Simulation summary

LDA predicts that La2Zn2AsSbO2 [P4mm] (biaxially strained by +2.4% in the (001) plane) has an energy difference ΔE with respect to the unstrained lattice of 10.26 meV atom⁻¹ and a mean in-plane stress σ_∥ (positive = tensile) of 3.452 GPa. HSE06 predicts that Ni2CuSn [I4/mmm] (+1% biaxial strain in the (001) plane) (remark: doubtful: it relaxed to a cell whose proportions differ from the given one's by over 8%) has an atomic volume of 13 Å³/atom. As measured, unstrained Ni2CuSn (Fm-3m) has a volume of 13.05 Å³/atom (diffraction). PET-MAD-S 1.6 (machine-learned potential) gives Cd5SSe3Te [R3m] an atomic volume of 29 Å³/atom. HISS predicts that HgSn4SeTe4 [I4mm] has an atomic volume of 31 Å³/atom. MS2 gives CdZn2SSe2 [I-4m2] a theoretical band gap E_g of 1.4 eV. r²SCAN gives Ag2CdSnS4 [I-42m] (lattice fixed to that of Ag2ZnSnS4) an average distance from each atom to its closest neighbor of 2.427 Å and a mean bond length between the Cd site and its 4 nearest neighbours of 2.498 Å. HSE06 gives Ag4Au2TaNbS8 [P-4m2] ((001) biaxial strain, ε_∥ = -3%, ε_⊥ = 0) a theoretical smallest direct gap of 2.492 eV, an energy difference ΔE with respect to the unstrained lattice of 9.952 meV atom⁻¹ and a mean in-plane stress σ_∥ (positive = tensile) of -2.038 GPa. SevenNet-0 (machine-learned potential) gives InSiO3 [P-31m] an atomic volume of 14 Å³/atom. TASK predicts that RbKSe [P4/nmm] has a conduction-band effective mass of 0.37 m₀. BEEF-vdW gives Y6Pd2LiAg3 [I4mm] a density of states within about 0.4 eV of the Fermi energy of 0.840 states/eV per atom and an E_mix (ref. Y3PdAg2 and Y3PdLi2, both P4/mmm) of -7.738 meV atom⁻¹. MACE-MPA-0 (machine-learned potential) predicts that tungsten mononitride [P6_3mc] (remark: doubtful; without LO-TO splitting) has a maximum zone-center phonon frequency (no LO-TO splitting) of 650 cm-1. PBEsol gives CrVCoSi [F-43m] (remark: without LO-TO splitting) a maximum zone-center phonon frequency (no LO-TO splitting) of 362 cm-1. r2SCAN+D4 predicts that SrAu3 [R-3m] has a density of states within about 0.2 eV of the Fermi energy of 0.277 states/eV per atom and an average electron speed at the Fermi level of 8.171 10⁵ m/s. HSE06 gives CdBe3Te4 [Pmm2] a softest optical mode frequency at q = 0 (negative if unstable) of 50.17 cm-1. HSE06+D3(BJ) gives H4SnP2F2 [C2/m] ((001) biaxial strain, ε_∥ = -3%, ε_⊥ = 0) a theoretical smallest direct gap of 2.621 eV, an energy difference ΔE with respect to the unstrained lattice of 7.092 meV atom⁻¹ and a mean in-plane stress σ_∥ (positive = tensile) of -2.928 GPa. r2SCAN+rVV10 predicts that LaFBrI [R3m] (remark: doubtful) has a harmonic mean of the directional hole effective masses of 0.922 m₀. evGW@r2SCAN gives CsAg2Cl2I [P21/m] a theoretical band gap E_g of 4.6 eV. r²SCAN predicts that IrInO4 [P2_1/c] has a density of states within about 0.4 eV of the Fermi energy of 0.499 states/eV per atom. PBEsol predicts that orthorhombic lanthanum gallium oxide (+3.6% shear deformation between [100] and [010]) has an average distance from each atom to its closest neighbor of 2.056 Å, a minimum distance from La to its nearest neighbors of 2.390 Å and a distance from lanthanum to the furthest atom in its first coordination sphere of 2.868 Å. LAK predicts that HfNb2C2 [R-3m] has a density of states within about 0.2 eV of the Fermi energy of 0.234 states/eV per atom. r²SCAN gives TlAuI2 [C2/m] an atomic volume of 42 Å³/atom. PBEsol predicts that Ca2N2H [C2/c] has a softest optical mode frequency at q = 0 (negative if unstable) of 160.9 cm-1. evGW0@PBEsol predicts that Rb2LiAlF6 [Fm-3m] has a theoretical band gap E_g of 12.0 eV. vdW-DF3-opt1 predicts that HfSeH2 [R-3m] has a formation energy from the elements of -0.8 eV/atom.